1. PrTiN2 (Pmmn), (101) surface: DFT (r2SCAN) (remark: on (101), N next to Pr, H to N and Pr) DFT-r2SCAN reaction barrier for NH3 dissociation from the adsorbed molecular precursor 0.33 eV, ETS for NH3 dissociation in r2SCAN -0.601 eV
2. BiTa63N64 (Fm-3m): DFT (r2SCAN) volume 11 Å^3/atom
3. Ba8In8O19 (Cm): hybrid DFT (HSE06) calculated bandgap energy 2.5 eV
4. intermetallic Mg2Zn7 (R-3m): DFT (r2SCAN) magnetic moment per atom 0.0 μ_B/atom
5. mercury zinc telluride Hg2ZnTe3 (Cc), interstitial P atom: r²SCAN+rVV10 E_bind (single P interstitial) -2.45 eV, excess volume of the cell with one added P atom over the pristine cell 26.9 Å^3
6. InZr2C MAX phase: r²SCAN+rVV10 bulk modulus 130 GPa [observed: bulk modulus 127 GPa (211 MAX phase, hexagonal, powder, high-pressure XRD in DAC)]
7. intermetallic Dy5Cd (C2/m): DFT (r2SCAN) ρ 8.58 g cm⁻³, DOS at EF 1.11 per eV per atom
8. VMo7 (P4/mmm): DFT (r2SCAN) E_f -0.1 eV/atom
9. lanthanum silver scandium oxide La7Ag8ScO16 (P-1): r²SCANh magnetic moment per atom 0.0 μ_B/atom
10. BaSeF6 (P1): DFT (r2SCAN) magnetic moment per atom 0.0 μ_B/atom
11. gallium zirconium nitride GaZr4N3 (P6_3/mmc), (10-12) face: DFT-PBEsol surface energy 2.1 J/m^2
12. VSrO3Cl (Pnma): hybrid DFT (HSE06) magnetic moment per atom 0.0 μ_B/atom